Calculated properties

Formula & Symmetry & Case & Functional & Remark & Result & measured \\
\hline
NaLi2WO3F3 & R3, No. 146 & - & r2SCAN meta-GGA & - & mh* (harmonic average over directions) 4.060 m_0; highest Γ-point phonon frequency of the simulation cell 938.1 cm^-1; ΔH_mix relative to Na3WO3F3 (R3) and Li3WO3F3 (R3) -1.897 meV/atom & - \\
Cu2HgSiSTe2Se & Cm, No. 8 & - & HISS & - & calculated minimum direct band gap 1.343 eV & - \\
K2LiAs & R3m, No. 160 & - & GGA-PBEsol & without LO-TO splitting & highest Γ-point phonon frequency 277 cm^-1 & - \\
AuIn3As2Te2 & P-4m2, No. 115 & - & PET-OMat-S (machine-learned potential) & without LO-TO splitting & highest Γ-point phonon frequency 197 cm^-1 & - \\
TaAg2Ga3 & P4mm & - & HSE06 hybrid DFT & without LO-TO splitting & highest Γ-point phonon frequency 201 cm^-1 & - \\
AgAl3As2Te2 & P-4m2, No. 115 & (100)-plane biaxial strain: +1.6%, cell clamped out of plane & r2SCAN meta-GGA & - & mean NN distance 2.579 Å; shortest center-to-vertex distance in the Ag coordination polyhedron 2.813 Å; longest Ag bond length in the first coordination shell 2.819 Å & - \\
BaSr2FeO5 & Immm, No. 71 & - & PET-OMat-S (machine-learned potential) & - & isotropic shear modulus μ (Hill approximation) 37.71 GPa; Hill Young's modulus EH 99.51 GPa; Poisson's ratio (Hill) 0.319; polycrystalline longitudinal elastic wave velocity vl 5.137 km s⁻¹; transverse sound velocity vt of the polycrystalline aggregate 2.646 km s⁻¹; elastic Debye temperature θD 354.9 K & - \\
GaP & - & - & PET-OMAD-S (machine-learned potential) & - & E_form -0.4 eV atom⁻¹ & formation enthalpy = -100.2 kJ/mol, or -0.5193 eV/atom (zincblende, 298 K) \\
AgCuZnAl & P4mm, No. 99 & - & PET-OMat-S (machine-learned potential) & doubtful: it relaxed to a cell whose proportions differ from the given one's by over 8% & isotropic shear modulus μ (Hill approximation) 25.83 GPa; Hill Young's modulus EH 71.17 GPa; second-order elastic constant C11 137.4 GPa; second-order elastic constant C12 81.60 GPa; second-order elastic constant C13 94.16 GPa; second-order elastic constant C33 93.15 GPa & - \\
Mg2LaTaO6 & R-3, No. 148 & - & HSE06 hybrid DFT & doubtful & conduction-band effective mass 1.04 m_0 & - \\
ZrS3 & P2_1/m, No. 11 & (001)-plane biaxial strain: -3.6%, cell clamped out of plane & rev-vdW-DF2 & - & elastic strain energy 27.73 meV/atom; mean in-plane stress (negative in compression) -6.427 GPa & - \\
In2B2O4SeS & Cm & - & r2SCAN meta-GGA & - & mean first-shell distance at the In site 2.628 Å & - \\
GaB4P4Sb & I-4, No. 82 & - & GGA-PBEsol & - & transverse sound velocity vt of the polycrystalline aggregate 5.136 km s⁻¹; elastic Debye temperature θD 696.9 K & - \\
TlInPBi & Cc, No. 9 & - & r²SCAN+D3(BJ) & - & volume 32 Å3/atom & - \\
ordered Sc0.5Al0.5N & Pmm2, No. 25 & - & DFT-LDA & doubtful: it includes the strain energy of another functional's geometry & E_form -1.9 eV atom⁻¹ & - \\
TiPtAl2 & P4/mmm, No. 123 & - & HSE06 hybrid DFT & - & calculated bandgap energy 0.0 eV & - \\
LaAgOSe & P4/nmm, No. 129 & -2% uniaxial deformation along [001] & GGA-PBEsol & doubtful & direction-averaged optical dielectric constant 7.980; long-wavelength index of refraction (isotropic average) 2.825 & - \\
Sc2Zr2CoNiZn2 & I4mm, No. 107 & - & r2SCAN meta-GGA & - & a-axis length 4.558 Å; unit-cell parameter c 13.15 Å; crystal density 6.332 g/cc; mean NN distance 2.748 Å; shortest center-to-vertex distance in the Ni coordination polyhedron 2.741 Å; longest Ni bond length in the first coordination shell 2.766 Å & - \\
Zr2Ta2SiGe & Cmcm, No. 63 & - & HSE12s & - & volume 18 Å3/atom & - \\
HfRhNiZn & I-4m2, No. 119 & - & SCAN & - & DOS within ~0.2 eV of EF 0.305 states/eV per atom; average Fermi velocity 6.382 10⁵ m/s & - \\
D022 TaPt3 & I4/mmm, No. 139 & - & HSE06 hybrid DFT & - & volume 15 Å3/atom & TaPt3 (Pmmn): volume = 15.39 Å³/atom (diffraction) \\
LiMgP & R-3m, No. 166 & - & GGA-PBEsol & - & second-order elastic constant C13 21.36 GPa; second-order elastic constant C33 97.10 GPa; second-order elastic constant C44 36.72 GPa; Poisson's ratio (Hill) 0.198; polycrystalline longitudinal elastic wave velocity vl 7.330 km s⁻¹; transverse sound velocity vt of the polycrystalline aggregate 4.497 km s⁻¹ & - \\
HfOsIrAl & F-43m, No. 216 & - & r2SCAN meta-GGA & - & mh* (harmonic average over directions) 0.134 m_0 & - \\
Cs2La2SSe3 & P3m1, No. 156 & - & r²SCAN+D3(BJ) & - & conduction-band effective mass 0.61 m_0 & - \\